1. TaSrSe2 (tantalum strontium selenide) (space group No. 187): PBEsol (remark: without LO-TO splitting) highest optical phonon frequency at Γ 258 cm⁻¹
2. Ca2CdZnO4 (calcium cadmium zinc oxide) (space group No. 25): MACE-MPA-0 (machine-learned potential) (remark: without LO-TO splitting) highest optical phonon frequency at Γ 478 cm⁻¹
3. Hf3MoN2 (hafnium molybdenum nitride) (space group No. 38): PET-OMat-S (machine-learned potential) (remark: without LO-TO splitting) highest optical phonon frequency at Γ 595 cm⁻¹
4. Fe3Si (iron silicide) (space group No. 225): PBE (remark: without LO-TO splitting) highest optical phonon frequency at Γ 333 cm⁻¹
5. SnSSe (space group No. 186), +1.5% biaxial strain in the (0001) plane: PBE+D3 (remark: without LO-TO splitting) highest optical phonon frequency at Γ 303 cm⁻¹
6. B4P3N (space group No. 215): GFN1-xTB (tight binding) (remark: without LO-TO splitting) highest optical phonon frequency at Γ 831 cm⁻¹
7. h-BN (space group P63/mmc), +1.5% uniaxial strain along [0001], other dimensions held: rev-vdW-DF2 (remark: without LO-TO splitting) highest optical phonon frequency at Γ 1345 cm⁻¹ [experiment: unstrained BN (hexagonal, AA' stacking, P63/mmc): highest zone-centre phonon 1367 cm⁻¹ (infrared spectroscopy)]
8. C15 YIr2 (space group Fd-3m), -0.5% biaxial strain in the (001) plane: MACE-MPA-0 (machine-learned potential) (remark: without LO-TO splitting) highest optical phonon frequency at Γ 222 cm⁻¹
9. CdPtH6 (space group R-3): PBE (remark: without LO-TO splitting) highest optical phonon frequency at Γ 2091 cm⁻¹
10. rock-salt RbCl (space group Fm-3m): revPBE (remark: without LO-TO splitting) highest optical phonon frequency at Γ 85 cm⁻¹ [experiment: RbCl (Fm-3m): highest zone-centre phonon 118 cm⁻¹ (film, far-infrared transmission)]
11. WRu (space group Cmmm), on the lattice of WMo: LDA (remark: without LO-TO splitting) highest optical phonon frequency at Γ 178 cm⁻¹
12. Ge3Pb2C3 (space group No. 156): PET-OMat-S (machine-learned potential) (remark: without LO-TO splitting) highest optical phonon frequency at Γ 652 cm⁻¹
13. CuAlTe2 (copper aluminum telluride) (space group No. 156), -2% biaxial strain in the (0001) plane: AM05 (remark: without LO-TO splitting) highest optical phonon frequency at Γ 350 cm⁻¹
14. Sc4YN5 (scandium yttrium nitride) (space group No. 166): MACE-MPA-0 (machine-learned potential) (remark: without LO-TO splitting) highest optical phonon frequency at Γ 628 cm⁻¹
15. YScGaN3 (yttrium scandium gallium nitride) (space group No. 156), -3% biaxial strain in the (0001) plane, other dimensions held: PBE (remark: without LO-TO splitting) highest optical phonon frequency at Γ 643 cm⁻¹
16. ordered InP0.25Sb0.75 (space group No. 25): PBEsol (remark: without LO-TO splitting) highest optical phonon frequency at Γ 289 cm⁻¹